Simulation summary

| crystal | space group | system | observed | method | cell volume per atom [Å³ per atom] |
|---|---|---|---|---|---|
| C₃H₁₂GaN | R3m, rhombohedral | under an applied pressure of 6 GPa | C3H12GaN (R3m) at ambient pressure: volume = 9.78 Å³/atom (150 K, diffraction) | BEEF-vdW | 7.6 |
| Pd₆InSn₂ | C2/m, monoclinic | - | - | DFT (PBEsol) | 16.5 |
| Ta₆Pt₇ | R3̄m, rhombohedral | - | - | N12 | 16.3 |
| ZrHg₂Sb | I4̄m2, tetragonal | -0.8% (001) biaxial strain | - | SCAN+rVV10 | 21.6 |